First-principles data

At the MACE-MPA-0+D3(BJ) (machine-learned potential) level, orthorhombic YGeNO2 in #74 (remark: without LO-TO splitting) shows a highest-frequency Γ mode without LO–TO splitting of 754 cm⁻¹.
At the MACE-MPA-0 (machine-learned potential) level, monoclinic AlInGa2Sb3As in #8 (remark: without LO-TO splitting) shows a highest-frequency Γ mode without LO–TO splitting of 310 cm⁻¹.
According to HSE06 hybrid DFT, cubic Fr2TlInCl6 in #225 (remark: without LO-TO splitting) has a highest-frequency Γ mode without LO–TO splitting of 277 cm⁻¹.
At the HSE06 hybrid DFT level, orthorhombic NiSi in #59 (at the lattice parameters of NiAl) (remark: without LO-TO splitting) shows a highest-frequency Γ mode without LO–TO splitting of 285 cm⁻¹. Experiment gives NiSi (Pnma) a highest zone-centre phonon of 398 cm⁻¹ (film, Raman scattering at room temperature).
According to SevenNet-0 (machine-learned potential), rhombohedral Cu5Ge in #155 ((0001) biaxial strain, ε∥ = +2.4%, ε⊥ = 0) (remark: without LO-TO splitting) has a highest-frequency Γ mode without LO–TO splitting of 215 cm⁻¹.
According to DFT (PBEsol), hexagonal Mg6RhIn2 in #189 (remark: without LO-TO splitting) has a highest-frequency Γ mode without LO–TO splitting of 265 cm⁻¹.
At the r2SCAN meta-GGA level, hexagonal W3Te4 in #176 (+3% uniaxial strain parallel to [1-100]) (remark: without LO-TO splitting) shows a highest-frequency Γ mode without LO–TO splitting of 211 cm⁻¹.
At the SevenNet-l3i5 (machine-learned potential) level, trigonal TiWTaC3 in #156 (remark: without LO-TO splitting) shows a highest-frequency Γ mode without LO–TO splitting of 641 cm⁻¹.